compound	space group	functional	volume [A^3/atom]	experimental value
3R-CuRhO2	-	PET-OMAD-S (machine-learned potential)	11.5	volume 11.71 Å³/atom (diffraction)
face-centered cubic Cu	-	r2SCAN meta-GGA	11.5	volume 11.81 Å³/atom (diffraction)
CaCd2P2	#164	PET-OMat-S (machine-learned potential)	22.8	volume 22.28 Å³/atom (diffraction)
chalcopyrite LiGaTe2	#122	r2SCAN meta-GGA	30.0	-
Cu3Sn	#194	MACE-MPA-0 (machine-learned potential)	14.5	Cu3Sn (Cmcm): volume 14.29 Å³/atom (293 K, diffraction)
PtNi3	#12	MEAM (force field)	12.0	-
TiNbSi2	Cmmm	DFT (PBEsol)	14.9	-
rock-salt LiF	-	DFT (PBE)	8.4	volume 8.17 Å³/atom (diffraction)
ordered Ga0.8Al0.2As0.8Sb0.2	#8	MACE-MPA-0 (machine-learned potential)	24.7	-
ordered Ge0.25Si0.75	#44	PET-MAD-S 1.6 (machine-learned potential)	20.8	-
ordered Ga0.75Al0.25As0.5P0.25Sb0.25	#6	DFT (PBE)	24.5	-
Cs2CdClF3	#71	DFT (PBE)	26.1	-
Bi2Se3	#62	PET-OMat-S (machine-learned potential)	30.3	volume 28.11 Å³/atom (diffraction)
ordered Cd0.5Hg0.5Te	#115	Stillinger-Weber (force field)	33.8	-
PbSiCl6	#149	PBE+D3(BJ)	29.6	-
TiRu2Cu	#123	DFT (PBEsol)	13.3	-